With r2SCAN, we obtain for MnRu5Ir6 (Cmmm) a mean atomic volume of 13.9 Å³/atom.
With r2SCAN, we obtain for Li2ZrSe3 (C2/m) a mean atomic volume of 20.8 Å³/atom.
Calculations on Cr3Am(BO3)4 (C2) with r2SCAN+U yield a mean atomic volume of 9.9 Å³/atom.
With r2SCAN+rVV10, we obtain for LaY2Sb3 (P-3m1) a mean atomic volume of 31.2 Å³/atom.
With r2SCAN, we obtain for LiMg2Ir (Fm-3m) a mean atomic volume of 15.7 Å³/atom.
With r2SCAN, we obtain for CePuH4 (P4/mmm) a mean atomic volume of 13.4 Å³/atom.
Calculations on Ta8VGa2 (C2/m) with r2SCAN yield a mean atomic volume of 17.1 Å³/atom.
Calculations on Ba2SrZn3F12 (R-3m) with r2SCAN yield a mean atomic volume of 14.5 Å³/atom.
Calculations on orange HgI2 (P4_2/nmc) with r2SCAN+rVV10 yield a mean atomic volume of 40.2 Å³/atom. In the lab, it shows a volume of 39.67 Å³/atom (200 K, diffraction).
With r2SCAN, we obtain for Sr2Pt4Ge3Si (P-4m2) a mean atomic volume of 19.4 Å³/atom.
Calculations on Na2ZnPd2O6 (C2/m) with r2SCAN yield a mean atomic volume of 11.8 Å³/atom.
Calculations on ZrIr2Zn (P4/mmm) with r2SCAN yield a mean atomic volume of 15.7 Å³/atom.